DFT results

crystal; symmetry; system; method; remark; calculated band gap [eV]; experimental value
AlCa2AsO6; Fm-3m, no. 225; -; M11-L; -; 2.56; -
ordered LiAlSe1.5Te0.5; C2, no. 5; -; r²SCANh+SOC; -; 3.53; -
AlBN2; Pc, no. 7; +1% uniaxial strain along [001]; rev-vdW-DF2; -; 2.71; -
ordered Sc0.5Al0.5BN2; Pm, no. 6; -; GW (G0W0@r²SCAN); -; 3.67; -
PbSn2Si; P-6m2, no. 187; -3% uniaxial strain along [0001]; HSE; -; 0.00; -
AuMgRbSe2; P2/c, no. 13; on the lattice of KMgAuSe2; HSE; -; 3.03; -
ordered In0.25Ga0.75Te0.5S0.5; P3m1, no. 156; -; HSE06+D3(BJ); -; 0.69; -
ordered Ga0.25Sc0.25In0.5N; Cm, no. 8; -; r²SCAN; -; 1.49; -
SnNi5Sb; P4/mmm, no. 123; on the lattice of Pt5SnSb; GGA-PBEsol; -; 0.00; -
Cr2Sr2OSe2F2; I4/mmm, no. 139; at 12 GPa; HSE; doubtful; 0.60; -
Zr2TiMgC; P4/mmm, no. 123; -; PBEsol+DMFT; -; 0.00; -
HfTe2; R-3m, no. 166; -; SCAN+rVV10; -; 0.00; -
MnHg2MgTe4; P-4m2, no. 115; -; TPSS; not the ground state; 0.26; -
Al2PAsO8; Cmmm, no. 65; -; mBJ; -; 3.93; -
Lu4Ba3O9; R32, no. 155; -; DSH; -; 6.03; Lu4Ba3O9 (R3): band gap 5.64 eV (powder, diffuse reflectance)
Al2BP2As; I-4m2, no. 119; -0.8% biaxial strain in the (001) plane; GGA-PBEsol; -; 0.56; -